DFT results

Formula, Space group, System, Functional, Result, expt.
SrZnO2, "R-3m, #166", under an applied pressure of 3 GPa, r2SCAN, average volume per atom 18 Å³/atom, SrZnO2 (Pnma) at ambient pressure: volume = 13.90 Å³/atom (diffraction)
HfZr2VN4, "Pmmm, #47", cell parameters taken from HfZr2TiN4, LDA, net spin moment 0.0 μ_B/atom, -
HfZr4Ga, "P4/mmm, #123", -, optB88-vdW, DOS near E_F (about ±0.2 eV) 1.153 states/eV per atom, -
BaPb3O4, "I4mm, #107", cell parameters taken from SrPb3O4, MACE-MPA-0 (machine-learned potential), minimum optical phonon frequency ω_min at the Γ point (imaginary modes negative) 47.17 1/cm, -
LuRuIrGa2, I-4m2, on the lattice of LaRuIrGa2, r2SCAN, average nearest-neighbor distance ⟨d_NN⟩ 2.631 Å; ⟨d⟩ from the Lu site to its 18 NNs 3.350 Å, -
CaTlSbBr2Cl4, C2, -, PBEsol, average volume per atom 33 Å³/atom, -
Al2PAsO8, Cmmm, -, r2SCAN, average volume per atom 8 Å³/atom, -
AuGaSSe, "Cm, #8", -, HSE06+D3(BJ), calculated E_g 0.0 eV, -
HgZn4STe4, "I-4, #82", -, r2SCAN, minimum optical phonon frequency ω_min at the Γ point (imaginary modes negative) 44.74 1/cm, -
Mg2ScSn, "P4/mmm, #123", "+2.4% biaxial strain parallel to (001), zero out-of-plane strain", WC, DOS near E_F (about ±0.2 eV) 0.399 states/eV per atom; Fermi velocity averaged over the Fermi surface 6.170 10⁵ m/s; E_strained − E_unstrained 11.78 meV/atom; mean in-plane stress (negative in compression) 3.450 GPa, -
Sn3Ge2C, "I-4m2, #119", -, PBEsol, Θ_D (elastic) 272.6 K, -
InSn, "P4/mmm, #123", under an applied pressure of 2 GPa, rMS-RPBEl, average volume per atom 26 Å³/atom, -